PET-MAD-S 1.6 (machine-learned potential) run on Al3GaSb2As2 (space group Pm) finished: polycrystalline shear modulus in the Voigt-Reuss-Hill approximation = 33.69 GPa, VRH-averaged elastic modulus E = 84.87 GPa, highest Gamma-point phonon wavenumber of the calculated cell = 354.5 cm-1, energy relative to the composition-weighted average of GaAl3Sb4 and GaAl3As4 in their Pm forms = 25.88 meV atom⁻¹, Voigt-Reuss-Hill Poisson ratio ν_VRH = 0.260, calculated Vickers hardness (empirical relation) = 5.087 GPa
PET-OMat-S (machine-learned potential) run on B2CSe (space group R3m), neutral B-on-C antisite (B_C), relative to the pure elements, supercell of 28 atoms finished: formation enthalpy = 1.5 eV
SCAN run on PbGeSTe (space group R3m) finished: calculated largest Eg near the Fermi energy = 0.606 eV, calculated highest occupied to lowest unoccupied eigenvalue gap = 0.606 eV
r2SCAN meta-GGA run on PtZrSi (space group Pnma), neutral Si-on-Pt antisite (Si_Pt), relative to the pure elements, supercell of 24 atoms finished: formation enthalpy = 2.4 eV
GGA-PBEsol run on NbVO4 (space group I41md), (110) surface, 7.0 Å film finished: WF = 5.3 eV
revPBE run on WGeSi(100) slab (space group I4mm), 9.9 Å thick (remark: doubtful: it includes the strain energy of another functional's geometry) finished: surface energy σ = 2.1 J m⁻²
GGA-PBEsol run on HfTi3N4 (space group Cmmm), O substituting for N (next to 1 Hf and 5 Ti), 12.5% O finished: electronic density of states near the Fermi level (within about 0.4 eV) = 0.366 states/eV per atom
MACE-MPA-0 (machine-learned potential) run on Ni3Al4 (space group C2/m), (001) surface, 12.4 Å film finished: surface energy σ = 1.9 J m⁻²
vdW-DF-cx run on Co3Fe (space group Pm-3m) (remark: doubtful: it includes the strain energy of another functional's geometry) finished: E_form = 0.0 eV/atom
GGA-PBE run on BaHCl, (100) film, ca. 9 Å thick finished: electron affinity χ = 1.2 eV
RPBE run on TiSn2Se6, In substituting for Sn in a sheet, 1 in 6 finished: WF = 5.8 eV
GGA-PBEsol run on Sn2Ge3Si3 (space group P1), neutral Si vacancy (site 3 of 3), 32-atom cell, from the pure elements (remark: doubtful: it includes the strain energy of another functional's geometry) finished: formation enthalpy = 2.1 eV
GGA-PBE run on Ni2GeSi(110) slab (space group Pmm2), 9.1 Å thick finished: surface energy σ = 0.7 J m⁻²
r2SCAN+SOC run on Ge2SbInS5 (space group P3m1), sheet, 1 monolayer (remark: doubtful) finished: IP = 5.6 eV
GGA-PBEsol run on MnP-type NiSi(100) slab (space group Pnma), 5.1 Å thick finished: N(EF) = 0.788 states/eV per atom
HSE06@PBE run on Zn2GeO4(110) slab (space group I-42d), 10.1 Å thick finished: calculated lowest direct bandgap = 3.506 eV; vs expt.: bulk Zn2GeO4 (R-3): band gap 4.9 eV (300 K)
MACE-MPA-0+D3(BJ) (machine-learned potential) run on In2TeSe (space group Pmn2_1) finished: lowest q = 0 optical phonon frequency ν_opt (minus sign if imaginary) = 15.75 cm-1
GGA-PBEsol run on TiZr2SiO8 (space group I-4m2), Bi-on-Ti substitution (Bi_Ti), substituted fraction x = 1/4 finished: M_tot per cell = 1 Bohr magnetons, maximum spin magnetic moment on a single atom = 0.303 Bohr magnetons
GGA-PBEsol run on AlBNAs (space group Cm), (010) surface, 6.6 Å film finished: surface energy σ = 1.0 J m⁻²
GGA-PBEsol run on 4H-C(0001) slab, film thickness: 12.4 Å, termination: H finished: IP = 3.4 eV
HSE03 run on InGaSe2 (space group P-3m1), sheet, 3 layers finished: calculated bandgap = 1.5 eV
GGA-PBEsol run on MgCaTe2 (space group P3m1) (remark: doubtful) finished: harmonic average of the effective mass of holes over crystal directions = 1.154 m₀
GGA-PBE run on WC-type TaC (space group P-6m2), S substituting for C, 1 in 18 finished: electronic density of states near the Fermi level (within about 0.4 eV) = 0.655 states/eV per atom
PBE+D3 run on Al2GaInSb4(010) slab (space group Cm), 8.8 Å thick finished: electron affinity χ = 3.8 eV
MACE-MPA-0 (machine-learned potential) run on Na4O12IBr3 (space group R3) finished: polycrystalline shear modulus in the Voigt-Reuss-Hill approximation = 14.46 GPa, VRH-averaged elastic modulus E = 35.67 GPa, highest Gamma-point phonon wavenumber of the calculated cell = 765.2 cm-1, energy relative to the composition-weighted average of NaO3Br and NaO3I in their P213 forms = 2.425 meV atom⁻¹, Voigt-Reuss-Hill Poisson ratio ν_VRH = 0.234, aggregate compressional wave velocity VP = 3.533 km s⁻¹
r2SCAN meta-GGA run on SiGe (space group P1), neutral Ge vacancy (site 1 of 6), 24-atom cell (remark: doubtful: the cell, or its vacuum, may be too small for this result) finished: calculated largest Eg near the Fermi energy = 0.249 eV, calculated highest occupied to lowest unoccupied eigenvalue gap = 0.249 eV; vs expt.: Si0.5Ge0.5 (alloy, amorphous): optical gap 1.43 eV (film, hydrogenated a-Si,Ge:H, about 50 at.% Ge, magnetron sputtered, Tauc plot)
GGA-PBE run on Al3InN4 (space group P3m1), neutral N vacancy (V_N) (site 1 of 4), simulation box of 32 atoms finished: calculated largest Eg near the Fermi energy = 1.387 eV, calculated highest occupied to lowest unoccupied eigenvalue gap = 0.000 eV
r2SCAN+D3(BJ) run on ReMo2WS8 (space group Pmm2), neutral S-on-Mo antisite (S_Mo) (site 1 of 2), simulation box of 24 atoms finished: average outward displacement of the defect's nearest neighbors = 0.034 Å, largest host-atom relaxation distance = 0.121 Å
PBEsol+D3(BJ) run on Al3GaP3As (space group Pmm2), Cd-on-Ga substitution (Cd_Ga), substituted fraction x = 1/4 (remark: doubtful: it includes the strain energy of another functional's geometry) finished: substitution energy = 1.7 eV
SCAN run on Ge3N4 (space group I-43d), Sn substituting for Ge, 1 in 12 (remark: doubtful: it includes the strain energy of another functional's geometry) finished: substitution energy = 1.0 eV
HSEsol run on NbLiO3(001) slab (space group C2/c), 19.6 Å thick finished: calculated lowest direct bandgap = 4.110 eV; vs expt.: bulk NbLiO3 (R3c): smallest direct gap 4.12 eV (optical absorption)
r2SCAN meta-GGA run on ReW3 (space group Immm) finished: calculated bandgap = 0.0 eV; vs expt.: ReW3 (A15, Pm-3n): band gap 0 eV (a metal, no gap)